Calculated properties

With DFT-PBE, we obtain for the (100) surface of R-Nb2O5 [C2/m] (19.5 Å film) a valence band maximum below the vacuum level of 5.82 eV. Measurements on Nb2O5 (phase not stated) find an ionisation energy of 7.79 eV. Calculations on Al4N2SbP [Pm, no. 6] with DFT-r2SCAN yield a DOS within ~0.4 eV of EF of 0.108 states/eV per atom. With DFT-PBEsol, we obtain for YVSi2 [Pmc2_1, no. 26] (remark: doubtful) a DOS within ~0.2 eV of EF of 0.424 states/eV per atom. Calculations on OsRu3GeSn3 [P1, no. 1] with DFT-PBEsol yield a formation energy of 0.01 eV atom⁻¹. Calculations on In2AlP2As [Cm, no. 8] with revPBE+D3(BJ) yield a conduction-band effective mass of 0.09 m₀. With PW91, we obtain for a (100)-oriented surface of ScIrSi3 [I4mm, no. 107] (4.1 Å film) an electron work function of 4.68 eV. Calculations on a (110) film of MnZnS2 (about 7 Å thick ({100} on the underlying cubic axes)) with PBE+rVV10L yield a total magnetic moment per atom of 1.13 μB per atom. With DFT-PBEsol, we obtain for In3AlP3Sb [Pmm2, no. 25] a harmonic average of the effective mass of holes over crystal directions of 0.109 m₀. Calculations on a neutral native Mg interstitial in MgZnGe2O6 [R3, no. 146] (40-atom cell) with DFT-r2SCAN yield a computed widest gap in the density of states around EF of 2.946 eV and a computed energy of the lowest unoccupied state relative to the highest occupied state of 0.842 eV. Calculations on a neutral B interstitial in Zr2InC MAX phase [P63/mmc] (32-atom cell, from the pure elements) with DFT (LDA) (remark: doubtful: it includes the strain energy of another functional's geometry) yield an E_f of 1.38 eV. Calculations on InGaSb2 [P3m1, no. 156] with DFT-PBEsol yield a formation energy of -0.06 eV atom⁻¹. Calculations on CoAgAl2 [P4/mmm, no. 123] (under -2.4% of biaxial strain in the (001) plane (on the ordered crystal's own axes)) with TPSS yield a DOS within ~0.4 eV of EF of 0.348 states/eV per atom, a spin polarization around the Fermi energy of 19.50 % and a highest spin moment of any atom of 0.460 μB. Calculations on RuCoSi2 [P4/mmm, no. 123] with DFT-PBE yield an average volume per atom of 11.7 Å^3/atom. Calculations on a sheet of MoSTe [Cm] (3 layers) with r2SCAN+rVV10+SOC (remark: doubtful) yield an E_vac − E_CBM of 5.11 eV. With PET-OMat-S (machine-learned potential), we obtain for NbMoSn2S5Se3 [Cm, no. 8] (remark: doubtful: it includes the strain energy of another functional's geometry) a formation energy of -0.47 eV atom⁻¹. With DFT-r2SCAN, we obtain for PbSnSTe [R3m, no. 160] (remark: doubtful: it includes the strain energy of another functional's geometry) a formation energy of -0.45 eV atom⁻¹. With DFT-r2SCAN, we obtain for Ag substituting for Ni in half-Heusler ScNiSb (12.5% Ag) a lattice parameter a of 6.136 Å, an average distance from the dopant site to its 8 nearest neighbors of 2.760 Å and an atomic volume change ΔΩ/Ω0 of 2.580 %. With revPBE, we obtain for B substituting for Si (site 3 of 4) in SiO2 (silicon dioxide) [P1, no. 1] (1 in 8) (remark: doubtful: it includes the strain energy of another functional's geometry) a ΔE_sub of 3.09 eV. With PET-OMat-S (machine-learned potential), we obtain for a (001)-oriented surface of Li9Al4 [C2/m, no. 12] (5.2 Å film) a surface formation energy of 0.52 J/m2. Calculations on Cu2InAlO4 [C2/m, no. 12] with SevenNet-l3i5 (machine-learned potential) yield an arithmetic mean of the Voigt and Reuss shear moduli of 51.92 GPa, an isotropic Young's modulus in the Voigt–Reuss–Hill (VRH) scheme of 139.4 GPa and a ν (Hill average) of 0.343. Calculations on a thin (110)-oriented layer of InSb (indium(III) antimonide) (about 9 Å thick, with As for the outermost Sb) with DFT-PBEsol yield an E_vac − E_CBM of 4.07 eV. With MACE-MPA-0 (machine-learned potential), we obtain for a (11-20)-oriented surface of GaAlO3 [R3c, no. 161] (4.9 Å film) a surface formation energy of 1.49 J/m2. With MACE-MPA-0 (machine-learned potential), we obtain for MgGeO3 (magnesium metagermanate) [C2/m, no. 12] (remark: without LO-TO splitting) a highest Γ-point phonon frequency of 736 cm^-1. When MgGeO3 (R-3) is measured, the highest zone-centre phonon is 719 cm⁻¹ (powder, 293 K, Raman spectroscopy). With HSEsol, we obtain for a free-standing 2D crystal of 1T-Sc2CCl2 (2 layers) an E_vac − E_CBM of 4.80 eV. Calculations on a (110)-oriented surface of CoNiCu [I4mm, no. 107] (5.2 Å film) with DFT-PBEsol yield a total magnetic moment per atom of 0.83 μB per atom. Calculations on Sb substituting for Se in Ga2SeS [P-6m2] (1 in 8) with r2SCAN+rVV10 (remark: doubtful) yield a total spin moment ms of the cell of 0.376 μB and a highest spin moment of any atom of 0.096 μB. With MACE-MPA-0 (machine-learned potential), we obtain for AuCuSn2 [Imm2] a formation energy of -0.10 eV atom⁻¹. Calculations on Al4As3P [P-43m, no. 215] with r2SCAN+D3(BJ) yield a computed widest gap in the density of states around EF of 1.693 eV and a computed energy of the lowest unoccupied state relative to the highest occupied state of 1.693 eV. With r2SCAN+rVV10, we obtain for LaYO2I2 [Imma, no. 74] a formation energy of -3.20 eV atom⁻¹. Calculations on a (0001)-oriented surface of Y2O3 (yttrium(III) oxide) [R-3c, no. 167] (5.1 Å film) with DFT (LDA) yield a valence band maximum below the vacuum level of 3.55 eV. With PBEsol0, we obtain for the (100) surface of Ca4P2O [I4/mmm] (11.3 Å film) a computed smallest direct gap of 1.331 eV. With PET-OMAD-S+D3(BJ) (machine-learned potential), we obtain for a sheet of In2Ga2SSe3 [Cm] (2 layers) a cleavage energy Ecl of 0.49 J/m2.